DFT results

Q: What does GGA-PBEsol give for the (100) facet of Tl2HgSiSe4 (space group #121) (11.9-Å-thick slab)?
A: The theoretical smallest direct gap is 0.878 eV.

Q: What does HSE06 hybrid DFT give for a freestanding sheet of germanium monosulfide (space group #156) (2-layer stack)?
A: The theoretical smallest direct gap is 2.522 eV.
In experiments on bulk GeS (Pnma), the smallest direct gap is 1.7 eV (single crystal, 20 K, photoreflectance).

Q: What does GGA-PBEsol give for the (100) facet of Mg2AgGaS4 (space group #121) (8.5-Å-thick slab)?
A: The theoretical smallest direct gap is 1.723 eV.

Q: What does HSEsol give for the (110) facet of K3In2Br5 (space group #139) (9.8-Å-thick slab)?
A: The theoretical smallest direct gap is 2.880 eV.

Task: estimate the GW (G0W0 from r2SCAN) result for ScBN2 (space group #156).
Answer: theoretical smallest direct gap 3.229 eV

Q: What does DFT-LDA give for a freestanding sheet of TaGaOCl4 (space group #5) (3-layer stack)?
A: The theoretical smallest direct gap is 2.206 eV.

Task: estimate the HSE06 hybrid DFT result for the (110) surface of zinc-blende BP (space group F-43m) (9.6 Å film).
Answer: theoretical smallest direct gap 2.347 eV
Experiment gives BP (F-43m) a smallest direct gap of 4.25 eV (film, photo- and electroreflectance).

Q: What does rVV10 give for Zr3S2Se4 (space group #12)?
A: The theoretical smallest direct gap is 0.458 eV.

Task: estimate the GGA-PBEsol result for the (11-20) facet of SnGe3S2Se2 (space group #160) (7.8-Å-thick slab).
Answer: theoretical smallest direct gap 0.864 eV

Task: estimate the DFT-LDA result for the (100) facet of KHg2AlS4 (space group #23) (12.8-Å-thick slab).
Answer: theoretical smallest direct gap 1.991 eV

Task: estimate the HSE06 hybrid DFT result for the (010) facet of Cd3Se2Te (space group #44) (13.2-Å-thick slab).
Answer: theoretical smallest direct gap 1.761 eV

Task: estimate the HSE06+D3(BJ) result for Mo5S6Se4 (space group #8).
Answer: theoretical smallest direct gap 2.025 eV and hole mass (harmonic mean over directions) 0.747 m_e